Task: estimate the DFT (r2SCAN) result for PdSeS (space group #29).
Answer: calculated band gap 0.8 eV
Experiment gives PdSeS (alloy, Pbca) a band gap of 0.65 eV.

Q: What does r2SCAN+rVV10 give for Y₄AgHg₂In (space group #166)?
A: The calculated band gap is 0.0 eV.

Task: estimate the DFT (PBE) result for a neutral Cu vacancy in Cu2InAlO4 (space group P-3m1) (32-atom cell).
Answer: mean outward NN displacement Δr around the defect 0.072 angstrom and maximum host-atom displacement 0.092 angstrom

Task: estimate the DFT (PBE) result for the point defect N_O (site 2 of 3) in Li₂PdP₂O₇ (space group #74) (1 in 14).
Answer: energy of substitution 4.1 eV

Q: What does PW91 give for the (100) surface plane of Ge₂Si (space group #31) (6.0 Å film, hydrogen-capped)?
A: The CBM depth below vacuum is 3.1 eV.

Q: What does DFT-LDA give for the (010) surface plane of ordered W₀.₅Mo₀.₅ (space group #65) (11.1 Å film) (remark: doubtful: it includes the strain energy of another functional's geometry)?
A: The surface energy per unit area is 3.6 J/m2.

Q: What does PBE+D3(BJ) give for the (100) surface of orthorhombic Cu2GeSe3 (space group Imm2) (4.0 Å film)?
A: The ionisation energy is 4.8 eV.

Q: What does DFT-LDA give for the (001) surface plane of CoAl₄ (space group #87) (3.8 Å film) (remark: doubtful: it includes the strain energy of another functional's geometry)?
A: The surface energy per unit area is 1.2 J/m2.

Task: estimate the DFT (PBEsol) result for the (100) surface plane of Li₃Cl₂I (space group #139) (7.8 Å film).
Answer: calculated direct band gap 3.276 eV

Q: What does DFT (r2SCAN) give for a thin film exposing the (100) face of ordered Hf₀.₅Zr₀.₅Si (about 11 Å thick (on the ordered crystal's own axes), with Sc for the outermost Zr)?
A: The E_vac − EF is 3.5 eV.

Q: What does HSE06@PBE give for the (11-20) surface plane of ordered AlP₀.₅Sb₀.₅ (space group #156) (6.1 Å film)?
A: The calculated direct band gap is 1.414 eV.

Q: What does HSEsol give for the (11-20) surface of MgZnO2 (space group R-3m) (7.5 Å film)?
A: The calculated band gap is 2.2 eV.
Measurements on MgZnO2 (alloy, P63mc) find a band gap of 4.5 eV (film).

Task: estimate the WC result for SnGe2Si3N8 (space group Pm) (remark: doubtful: it includes the strain energy of another functional's geometry).
Answer: mixing energy relative to Sn₃Si₃N₈ and Ge₃Si₃N₈ in the Pm structure 35.59 meV/atom

Q: What does PET-MAD-S 1.6 (machine-learned potential) give for the (10-10) surface plane of aluminum nitride (10.8 Å film)?
A: The surface energy per unit area is 2.4 J/m2.

Q: What does DFT (PBEsol) give for Na substituting for Sr (site 2 of 2) in BaSr3F8 (space group R-3m) (1 in 9)?
A: The a is 4.155 angstrom, the c is 40.42 angstrom, the average distance from the impurity site to the 8 nearest atoms is 2.548 angstrom and the lattice volume change on a per-atom basis is -0.058 %.

Q: What does PET-MAD-S 1.6 (machine-learned potential) give for SnCN₂H₅IBr₂ (space group #6) (remark: doubtful: the cell and its end members may not have kept one structure)?
A: The mixing energy relative to SnCN₂H₅I₃ and SnCN₂H₅Br₃ in the Amm2 structure is 7.970 meV/atom.

Task: estimate the SevenNet-0+D3(BJ) (machine-learned potential) result for the point defect V_Bi× in bismuth(III) telluride (space group #166) (under +1% of biaxial strain in the (0001) plane, 35-atom cell, Bi-rich).
Answer: E_f 1.4 eV

Task: estimate the DFT (PBEsol) result for Li₂Zn₃Te₄ (space group #215).
Answer: hole conductivity effective mass (directional harmonic mean) 0.244 mₑ, Voigt–Reuss–Hill shear modulus 17.66 GPa, Hill-averaged Young's modulus 45.79 GPa, C11 55.38 GPa, C12 28.54 GPa and C44 21.23 GPa

Q: What does r2SCAN+D3(BJ) give for a 2D slab of Hf₃SSe₅ (space group #8) (2 layers)?
A: The cleavage energy Ecl is 0.4 J/m2.

Task: estimate the r2SCAN+D4 result for the point defect V_Ga× in LaGa₂ (space group #191) (24-atom cell).
Answer: average DOS within approximately ±0.4 eV of the Fermi level 0.568 states/eV per atom

Q: What does DFT (PBE) give for the (100) surface plane of ordered Zr₀.₅Ti₀.₅Si (space group #31) (5.6 Å film)?
A: The surface energy per unit area is 1.8 J/m2.

Task: estimate the LAK result for the point defect Hᵢ× in RuAl₂ (space group #139) (27-atom cell, Al-rich) (remark: doubtful: it includes the strain energy of another functional's geometry).
Answer: E_f 1.3 eV

Task: estimate the DFT-LDA result for the (010) surface plane of ordered Hf₀.₅Zr₀.₅O₂ (space group #11) (3.6 Å film) (remark: doubtful: it includes the strain energy of another functional's geometry).
Answer: surface energy per unit area 1.4 J/m2

Q: What does PET-OMAD-S (machine-learned potential) give for ordered InTe₀.₁₂₅Se₀.₁₂₅S₀.₇₅ (space group #8) (remark: doubtful: it relaxed to a cell whose proportions differ from the given one's by over 8%)?
A: The incompressibility is 29 GPa.

Task: estimate the DFT (PBE) result for Nb₄CNS₂ (space group #164).
Answer: E_form -0.9 eV atom⁻¹

Task: estimate the revPBE result for the (100) surface plane of Sr₂HfSnO₆ (space group #87) (8.5 Å film) (remark: doubtful: it includes the strain energy of another functional's geometry).
Answer: surface energy per unit area 1.1 J/m2

Task: estimate the PET-MAD-S 1.6 (machine-learned potential) result for Ta₆CN₂ (space group #149).
Answer: transverse elastic wave velocity in the polycrystal 2.814 km/s and ΘD (elastic) 392.8 K

Task: estimate the PET-OMAD-S (machine-learned potential) result for the (0001) surface plane of β-silicon nitride (5.8 Å film).
Answer: surface energy per unit area 2.7 J/m2
When Si3N4 (phase not stated) is measured, the mean surface energy is 1.8 J/m² (clean powder).

Task: estimate the DFT (PBEsol) result for ScCdInC₂ (space group #115).
Answer: V/N 17 Å³ per atom

Q: What does DFT (PBEsol) give for ordered Ga₀.₈In₀.₂As (space group #82)?
A: The V/N is 24 Å³ per atom.

Task: estimate the DFT (r2SCAN) result for the (0001) surface plane of hexagonal sodium bismuthide (space group #194) (11.2 Å film).
Answer: E_vac − EF 3.8 eV

Task: estimate the DFT (r2SCAN) result for the (11-20) surface of rhombohedral BiAlO3 (space group R3c) (8.1 Å film).
Answer: ionisation energy 5.5 eV